Simulation summary

According to PBEsol, trigonal LiYS2 [No. 164] has an elastic Debye temperature of 354.4 K.
According to PBEsol, orthorhombic Ti5Pd [No. 65] has an elastic Debye temperature of 318.4 K.
According to PBEsol, V5Si [Cmmm] has an elastic Debye temperature of 458.4 K.
At the PBEsol level, hexagonal LiCaP [No. 194] shows an elastic Debye temperature of 541.7 K.
According to PBEsol, orthorhombic TiRhSi [No. 62] has an elastic Debye temperature of 513.6 K.
At the PBEsol level, monoclinic InSnI3 [No. 12] shows an elastic Debye temperature of 112.3 K.
According to PBEsol, La2GaTe [R-3m] has an elastic Debye temperature of 196.3 K.
At the r²SCAN level, lithium niobate-type magnesium titanate shows an elastic Debye temperature of 746.3 K. Experiment gives MgTiO3 (R-3) a Debye temperature of 687 K (from elastic constants, from the density and sound velocities measured by Liebermann).